DFT results

| Formula | Symmetry | measured | Functional | Longitudinal sound velocity vl (polycrystalline) [km/s] | Transverse elastic wave velocity in the polycrystal [km/s] | Elastic Debye temperature θD [K] |
|---|---|---|---|---|---|---|
| B1 NaBr | - | longitudinal speed of sound 3.355 km/s (rock salt, 295 K, Hill average of single-crystal elastic constants, ultrasonic pulse), transverse speed of sound 1.928 km/s (rock salt, 298 K, Hill average of single-crystal elastic constants, ultrasonic pulse), Debye temperature 225 K (from elastic constants at 4.2 K) | TPSS | 3.241 | 1.891 | 207.8 |
| In3Ga2Al3P3N5 | Cm | - | PET-OMat-S (machine-learned potential) | 6.168 | 3.400 | 446.4 |